Computed values

ordered Sc₀.₆Ga₀.₂Al₀.₂N (R3m) (under uniaxial strain of -1.5% in the [0001] direction) was studied in PET-OMat-S (machine-learned potential), where its volume equals 13 Å³/atom.
Ba₃NiO₄ (R3̄c) was studied in r²SCAN, where its volume equals 18 Å³/atom.
Within HSE06, CdSc₂S₄ (P4̄2m) is found to have a volume of 27 Å³/atom.
Within r²SCAN, palladium (Fm3̄m) ((111) plane strained biaxially by -1.5%) is found to have a volume of 15 Å³/atom. When unstrained Pd (Fm-3m) is measured, the volume is 14.75 Å³/atom (diffraction).
Within r²SCAN, PdTeSe₄ (P2/m) is found to have a volume of 24 Å³/atom.
Gd₂MnFe₂ (Immm) (at 2.5 gigapascals) was studied in PET-OMat-S (machine-learned potential) (remark: doubtful: it relaxed to a cell whose proportions differ from the given one's by over 8%), where its volume equals 18 Å³/atom.
Ga2Al2As3Sb (Cmm2) (+3% uniaxial strain along [010]) was studied in PBEsol, where its volume equals 25 Å³/atom.
Within WC, BaMgAg (I4/mmm) is found to have a volume of 30 Å³/atom.